First-principles data

Q: What does DFT-PBEsol give for tetragonal CoAgAl2 in I-4m2, no. 119?
A: The lowest zone-centre optic mode frequency (negative when imaginary) is 149.8 1/cm.

Experiment gives K2OsBr6 (Fm-3m) a volume of 30.35 Å³/atom (diffraction).
Q: What does DFT-r2SCAN give for monoclinic K2OsBr6 in C2/m, no. 12?
A: The volume is 31.2 Å3/atom.

Task: estimate the DFT-r2SCAN result for a neutral vacancy on the As sublattice (site 2 of 2) in orthorhombic In4NAs3 in Amm2, no. 38 (32-atom cell).
Answer: mean outward relaxation of the nearest neighbours around the defect -0.285 Å and max. displacement of host atoms 0.574 Å

Q: What does HSEsol give for a neutral vacancy on the La sublattice in hexagonal La3MnGaS7 in P6_3, no. 173 (24-atom cell) (remark: not the ground state)?
A: The calculated maximum bandgap in the neighbourhood of the Fermi energy is 0.656 eV, the calculated E_LUMO − E_HOMO is 0.656 eV, the total spin moment m_s of the cell is 7 Bohr magnetons and the largest local spin magnetic moment μ_spin is 3.918 Bohr magnetons.

Q: What does DFT-PBEsol give for a tetragonal FePtCu2(100) slab in I-4m2, no. 119 (5.5 Å film)?
A: The magnetization M is 0.85 μB per atom.

Task: estimate the CAM-B3LYP result for a neutral Hf vacancy (next to 6 Se) in Hf2Sn2S3Se5 in P3m1 (36-atom cell) (remark: doubtful: the moment doesn't fit the electron count, so bands are partly filled on this k-mesh).
Answer: calculated maximum bandgap in the neighbourhood of the Fermi energy 0.740 eV, calculated E_LUMO − E_HOMO 0.000 eV, total spin moment m_s of the cell 1.5 Bohr magnetons and largest local spin magnetic moment μ_spin 0.254 Bohr magnetons

Task: estimate the HISS result for the (001) surface of Hf2CuSi4 in Cmcm (3.6 Å film) (remark: doubtful: it includes the strain energy of another functional's geometry).
Answer: specific surface energy 1.87 J/m²

In the lab, YSn3 (Pm-3m) shows a = 4.667 Å (experimental value quoted from Kawashima et al.).
Q: What does DFT-r2SCAN give for AuCu3-type YSn3 in Pm-3m?
A: The a-axis lattice constant is 4.697 Å, the ρ is 7.132 g/cm^3, the mean distance to the closest neighbouring atom is 3.321 Å and the shortest interatomic distance d_min is 3.321 Å.

Q: What does r²SCAN+SOC give for substitutional Ge on the As site in trigonal InB2P2As in P3m1, no. 156 (1 in 4)?
A: The ΔE_sub is 0.15 eV.

Q: What does DFT-HSE06 give for a trigonal TlGeSbBr6(11-20) slab in P312, no. 149 (14.3 Å film)?
A: The IP is 6.64 eV.

When bulk MgZn2 (phase not stated) is measured, the band gap is 0 eV (metallic, no gap).
Q: What does DFT-PBEsol give for a monoclinic MgZn2(001) slab in C2/c, no. 15 (4.8 Å film)?
A: The calculated E_g is 0.00 eV.

In experiments on InSb2S4Cl (C2/m), the volume is 24.32 Å³/atom (293 K, diffraction).
Task: estimate the SevenNet-0+D3(BJ) (machine-learned potential) result for monoclinic InSb2S4Cl in C2/m, no. 12.
Answer: volume 23.4 Å3/atom

Q: What does DFT-PBEsol give for RbAgHgSe2 in I-4m2?
A: The bulk modulus B is 28 GPa.

Q: What does DFT-HSE06 give for Ge substituting for P (site 1 of 3) in Al2B6N5P3 in P3m1 (16.7% Ge)?
A: The calculated E_LUMO − E_HOMO is 0.000 eV.

Q: What does DFT-HSE06 give for substitutional Fe on the Ni site (4-fold site) in orthorhombic Ca2RhNi3Sb4 in C222, no. 21 (1 in 9)?
A: The ΔE_sub is 0.45 eV.

Task: estimate the DFT-PBEsol result for an orthorhombic BaCo2Ga5(010) slab in Immm, no. 71 (17.2 Å film).
Answer: specific surface energy 1.19 J/m²

Task: estimate the DFT-PBEsol result for Zr2Ni4GaSb in P-3m1.
Answer: volume 14.9 Å3/atom

Q: What does DFT-PBEsol give for cubic TiFe2Ga in Fm-3m, no. 225?
A: The DOS within ~0.2 eV of E_F is 0.879 states/eV per atom, the average band velocity magnitude at E_F is 1.971 10⁵ m/s, the electron spin polarization in an energy window around E_F is -79.13 % and the largest local spin magnetic moment μ_spin is 0.571 Bohr magnetons.

Q: What does r²SCAN+D3(BJ)-ATM give for rhombohedral La2RuAlO6 in R-3, no. 148 (remark: doubtful: it includes the strain energy of another functional's geometry)?
A: The formation energy is -3.01 eV per atom.

Task: estimate the DFT-PBEsol result for orthorhombic Ti7Rh in Immm, no. 71.
Answer: bulk modulus B 131 GPa

Task: estimate the r²SCAN+SOC result for tetragonal Ti3Nb2 in I4/mmm, no. 139.
Answer: DOS within ~0.4 eV of E_F 1.524 states/eV per atom

Q: What does DFT-PBEsol give for substitutional Co on the Ni site (site 1 of 2) in rhombohedral SrNi4O8 in R-3m, no. 166 (25% Co)?
A: The a-axis lattice constant is 5.608 Å, the c lattice constant is 17.35 Å, the average distance from the impurity site to the 6 nearest atoms is 1.875 Å and the per-atom volume change ΔV/V_0 is -2.771 %.

Task: estimate the rVV10 result for P substituting for O in AgNCO in P21/m (1 in 8) (remark: doubtful: it relaxed to a cell whose proportions differ from the given one's by over 8%).
Answer: total spin moment m_s of the cell 1 Bohr magnetons and largest local spin magnetic moment μ_spin 0.112 Bohr magnetons

Task: estimate the DFT-HSE06 result for B substituting for C (site 2 of 3) in Ta4TiC5 in R-3m (1 in 20).
Answer: DOS within ~0.4 eV of E_F 0.252 states/eV per atom

Task: estimate the r²SCAN+rVV10 result for Ca2MnBiO6 in C2/m (remark: not the ground state).
Answer: formation energy -2.30 eV per atom

Task: estimate the optB88-vdW result for rhombohedral Cd4Al15GeAs16S4 in R3m, no. 160 (remark: doubtful: the moment doesn't fit the electron count, so bands are partly filled on this k-mesh).
Answer: largest local spin magnetic moment μ_spin 0.097 Bohr magnetons

Task: estimate the DFT-PBEsol result for triclinic Cs2KRbIn4O4 in P1, no. 1.
Answer: volume 25.4 Å3/atom

Q: What does DFT (LDA) give for a neutral vacancy on the Al sublattice (site 4 of 4) in monoclinic Ga2Al4N3P3 in Cm, no. 8 (48-atom cell) (remark: doubtful)?
A: The total spin moment m_s of the cell is 0.000 Bohr magnetons and the largest local spin magnetic moment μ_spin is 0.000 Bohr magnetons.

Task: estimate the DFT-PBEsol result for monoclinic LiCu2TaSe2S2 in P2, no. 3.
Answer: bulk modulus B 25 GPa

Q: What does DFT-PBEsol give for the (010) surface of Fe4ZnGa in C2/m (4.0 Å film)?
A: The DOS within ~0.2 eV of E_F is 0.966 states/eV per atom, the electron spin polarization in an energy window around E_F is -33.35 % and the largest local spin magnetic moment μ_spin is 2.444 Bohr magnetons.

Q: What does r²SCAN+rVV10 give for an atomically thin sheet of HfZrSnS6?
A: The IP is 6.97 eV.

Task: estimate the PBEsol+D3(BJ) result for a neutral vacancy on the Zn sublattice (site 1 of 3) in rhombohedral ordered Cd0.25Zn0.75S in R3m, no. 160 (32-atom cell, from the pure elements) (remark: doubtful: it includes the strain energy of another functional's geometry).
Answer: defect formation energy 4.17 eV